r²SCAN+rVV10 run on VSI in No. 11, (102) facet finished: surface energy = 0.3 J/m2
r2SCAN meta-GGA run on Ti3NbMn6Al2 in No. 156 finished: formation energy = -0.2 eV/atom
GGA-PBEsol run on CuAl in No. 198 finished: volume = 13 Å³/atom; vs expt.: CuAl (C2/m): volume = 14.03 Å³/atom (diffraction)
r²SCAN+rVV10 run on Mn3SiSe5 in No. 21 finished: largest atomic moment = 4.25 μB, magnetisation = 0.00 T, lead of parallel spins over the best other order = -116 meV per magnetic atom
r²SCAN+rVV10 run on PbSn3Se4 in No. 221, (100) facet finished: surface energy = 0.3 J/m2
r²SCAN+rVV10 run on Bi2Po2Te in No. 166 finished: shear modulus = 19 GPa, Young's modulus = 48 GPa
r2SCAN meta-GGA run on YIn4N5 in No. 166 finished: net magnetic moment = 0.0 μB/atom
r2SCAN meta-GGA run on KBa2BiFe4O10 in No. 186, (11-20) facet finished: surface energy = 0.7 J/m2
r²SCAN+rVV10 run on NbSn2Bi in No. 2 finished: volume = 26 Å³/atom
r2SCAN meta-GGA run on LuZrO3F in P21 finished: mean linear thermal expansion at 300 K in the full quasi-harmonic approximation by r2SCAN = 7.6 10⁻⁶/K, share of the positive part of the expansion at 300 K that modes with a negative Grüneisen parameter cancel, by r2SCAN = 0.00 %
HSE06 hybrid DFT run on Ag2ZnI4 in I-4 finished: calculated band gap = 3.2 eV
r2SCAN meta-GGA run on Cu2HfO4 in No. 4 finished: net magnetic moment = 0.0 μB/atom
G₀W₀@HSE06 run on B3NO6 in No. 1, start: HSE06 finished: least direct gap by G0W0 from HSE06 = 5.98 eV, excess of the least direct gap over the band gap by G0W0 from HSE06 = 0.02 eV
HSE06 hybrid DFT run on ordered K0.75Li0.25Ge in No. 62 finished: calculated least direct gap = 1.71 eV, calculated band gap with spin-orbit coupling = 1.71 eV
r2SCAN meta-GGA run on ZrTiMn4 in R3m, (20-25) surface finished: surface energy = 2.1 J/m2
r²SCAN+U run on FePO4 in C2221 finished: largest atomic moment = 3.85 μB, magnetisation = 0.00 T, lead of parallel spins over the best other order = -16 meV per magnetic atom; vs expt.: FePO4 (Pnma): ordered moment = 4.15 μB (for Fe, at 2 K, by neutron diffraction, on a powder)
r²SCAN+rVV10 run on AgInSe2 in R-3m, (21-34) surface finished: surface energy = 0.5 J/m2
r2SCAN meta-GGA run on Dy2PdGeO6 in No. 115 finished: formation energy = -2.6 eV/atom
r²SCAN+DMFT at 600 K with a fixed double counting run on FeIrGa in No. 62, double counting: fixed, kelvin: 600 finished: magnetic ions' share of the states at the poorer edge of the gap by DMFT, taken as 0 if there is no gap or a wide band sets it = 0.00 %
GGA-PBEsol run on TiCr2Ga in No. 225 finished: largest atomic moment = 1.99 μB, magnetisation = 0.00 T, size of the spin polarisation at Fermi level = 0.00 %, lead of parallel spins over the best other order = -96 meV per magnetic atom
r²SCAN+U run on Lu2NiO4 in Fd-3m finished: formation energy = -2.9 eV/atom
r²SCAN+rVV10 run on Bi2O(SeO3)Se in No. 12 finished: volume = 19 Å³/atom
r2SCAN meta-GGA run on Cs2HgO2 in No. 139 finished: formation energy = -1.2 eV/atom
r2SCAN meta-GGA run on bilayer Ruddlesden-Popper Sr3Mo2O7 finished: volume = 14 Å³/atom